First-principles data

trigonal Hg5MgS2Te4 (space group P3m1) by MACE-MPA-0 (machine-learned potential) → lowest optical phonon at the zone centre (negative if imaginary) 15.02 cm⁻¹
alpha-PbO2-type GeO2 by TM → volume 9.3 Å³ per atom; vs experimental value: GeO2 (P42/mnm): volume 9.22 Å³/atom (diffraction)
orthorhombic CuPt2Ag (space group Pmmm) by DFT (r2SCAN) → density of states within about 0.2 eV of the Fermi level 0.735 states/eV per atom, mean Fermi velocity 4.505 10⁵ m/s, shear modulus (Hill average) 39.89 GPa, Young's modulus (Hill average) 111.8 GPa, Poisson's ratio (Hill average) 0.401, longitudinal speed of sound in a polycrystal 3.921 km/s
α-GaN, +4.5% shear strain between [1-100] and [11-20] by hybrid DFT (HSE06) (remark: without LO-TO splitting) → highest zone-center phonon 708 cm⁻¹; vs experimental value: unstrained GaN (P63mc): highest zone-centre phonon 692 cm⁻¹ (300 K, inelastic x-ray scattering)